compound	space group	system	theory	result	lab value
ScBN2	C2/m	-1.2% biaxial strain in the (001) plane	PBE	lattice constant a 11.07 angstrom; lattice constant b 2.670 angstrom; cell length c 5.578 angstrom; calculated density 3.741 g/cm^3; mean nearest-neighbor separation 1.642 angstrom; shortest N–X distance (X in the first shell) 1.418 angstrom	-
trigonal TiPt₂S₆	P-3m1	with the lattice vectors of TiSn₂S₆	PBE+D3(BJ)	mean nearest-neighbor separation 2.422 angstrom; average distance from the Pt site to its 6 nearest neighbors 2.400 angstrom	-
cubic lead(II) titanate	-	at a pressure of 16 GPa	PET-MAD-S 1.6 (machine-learned potential)	volume per atom 11.3 Å^3/atom	PbTiO3 (P4mm) at ambient pressure: volume 12.63 Å³/atom (diffraction)
Ga2Al4PAs5	P3m1	-	PBEsol	volume per atom 22.4 Å^3/atom	-